DFT results

We ran optB88-vdW on ZrSnSi₂O₇ (space group C2) and found that its average volume per atom is 13 A^3/atom.
When Sc₃AsS₂ (space group Immm) is calculated with HSE06, the lowest Γ-point phonon frequency excluding acoustic modes (imaginary reported as negative) is 123.8 cm-1.
We ran AM05 on FeLiSeS (space group I2₁2₁2₁) (remark: not the ground state; doubtful) and found that its DOS near E_F (about ±0.2 eV) is 0.797 states/eV per atom.
When Au₂SrO₂ (space group I4₁/amd) is calculated with HSE06 (remark: without LO-TO splitting), the ω_max(Γ) is 562 cm-1.
We ran PBEsol on GaRuGe (space group F-43m) and found that its second-order elastic constant C44 is 27.36 GPa, its intraband plasma frequency ω_p (isotropic average) is 6.937 eV, its product of resistivity and electron mean free path, averaged over directions is 7.936 10⁻¹⁶ Ω m², its Poisson's ratio (Voigt–Reuss–Hill average) is 0.427, its longitudinal acoustic velocity (polycrystalline average) is 4.574 km s⁻¹ and its polycrystalline transverse sound velocity is 1.631 km s⁻¹.
We ran rev-vdW-DF2 on ZrSSe (space group P2₁/m) and found that its formation energy is -1.6 eV/atom.
We ran HSE06@PBE on SrBaLi₂P₂ (space group Imm2) and found that its calculated band gap is 1.8 eV.
We ran AM05 on Sn₂AuRh (space group P-3m1) (with the lattice vectors of NiAuSn₂) and found that its calculated band gap is 0.0 eV.
We ran r2SCAN on NbAg₃S₂Se₂ (space group Cmm2) and found that its one-third of the trace of the high-frequency dielectric tensor is 5.001 and its directionally averaged long-wavelength refractive index is 2.236.
We ran optB86b-vdW on Be3Cd2Zn2Te7 (space group R3m) and found that its formation energy is -0.3 eV/atom.
When NiLaBaO₄ (space group I4mm) is calculated with MACE-MPA-0 (machine-learned potential), the second-order elastic constant C44 is 57.78 GPa, the Poisson's ratio (Voigt–Reuss–Hill average) is 0.290, the longitudinal acoustic velocity (polycrystalline average) is 4.993 km s⁻¹, the polycrystalline transverse sound velocity is 2.717 km s⁻¹ and the Debye temperature from elastic wave velocities is 371.1 K. In the lab, NiLaBaO4 (tetragonal K2NiF4 type, I4/mmm) shows a Debye temperature of 327 K (ceramic, calorimetric, low-temperature specific heat below 16 K).
When ZrRb₂Cl₂I₄ (space group C2/m) ((001)-plane biaxial strain: +1.5%) is calculated with PET-OMAD-S (machine-learned potential), the average volume per atom is 38 A^3/atom.